First-principles data

When chalcopyrite silver indium diselenide (#122) is calculated with DFT-PBEsol, the average volume per atom is 27.3 Å3/atom. Experimentally, it has a volume of 27.00 Å³/atom (diffraction).

We ran DFT-PBEsol on indium(III) antimonide and found that its average volume per atom is 34.7 Å3/atom. Experimentally, it has a volume of 33.98 Å³/atom (diffraction).

We ran DFT (r2SCAN) on orthorhombic ZrV2Si6 (#21) and found that its average volume per atom is 13.9 Å3/atom.

When trigonal SiGe5C6 (#157) is calculated with DFT-PBEsol, the average volume per atom is 12.1 Å3/atom.

We ran SevenNet-l3i5 (machine-learned potential) on orthorhombic Ir3RuRh6Ni2Al12 (#42) and found that its average volume per atom is 13.4 Å3/atom.

When L12 Cu3Pt is calculated with MEAM (force field), the average volume per atom is 12.7 Å3/atom.

We ran DFT-PBEsol on cubic ordered Mg0.5Zn0.5Al2O4 (#216) and found that its average volume per atom is 9.6 Å3/atom.

When orthorhombic Al3P2As (#44) is calculated with SevenNet-0 (machine-learned potential), the average volume per atom is 21.7 Å3/atom.